DFT results

Within PBE+D3(BJ), ordered WS1.75Se0.25 (P3m1) (ε_biax = +2.4% in the (0001) plane, all other strains zero) is found to have a calculated energy band gap of 0.42 eV.

Within GGA-PBEsol, KYHf2O6 (P4/mmm) is found to have a calculated energy band gap of 3.10 eV.

HGaO2 (Pnnm) was studied in HSE06@PBE, where its calculated energy band gap equals 5.12 eV. As measured, HGaO2 (α, Pnma) has an optical gap of 5.27 eV (direct allowed transition, sol-gel dip-coated film on quartz, UV-VIS absorption).

In3Te4 (R-3m) (+2.4% biaxial strain in the (0001) plane) was studied in LDA, where its calculated energy band gap equals 0.00 eV.

Within HSE06@PBE, InAg3Li4S4 (P-43m) is found to have a calculated energy band gap of 1.54 eV.

Within GGA-PBE, SnSi3C4 (Amm2) (+1.5% uniaxial strain along [001]) is found to have a calculated energy band gap of 0.79 eV.

Within HSE06@PBE, Ga3AsP2O12 (C2) is found to have a calculated energy band gap of 5.82 eV.

Within r²SCAN, AuAlPt2F12 (P-1) is found to have a calculated energy band gap of 1.13 eV.

Na2PdC2 (P-3m1) (at 2.5 GPa) was studied in HSE06@PBE, where its calculated energy band gap equals 1.49 eV. Experimentally, Na2PdC2 (P-3m1) at ambient pressure has a smallest direct gap of 2.09 eV (powder, diffuse reflectance).

Within GW (G0W0@PBE), ordered WS1.25Se0.75 (Pm) (ordered, space group Pm, 25% unlike pairs) is found to have a calculated energy band gap of 1.13 eV.

GeSi2N4 (Pm) (ε_biax = +1.6% in the (001) plane, all other strains zero) was studied in PBE0@PBE, where its calculated energy band gap equals 5.38 eV.

Within RPBE, SrPbRu2O6 (I-42m) (+2% biaxial strain parallel to (110)) is found to have a calculated energy band gap of 0.00 eV.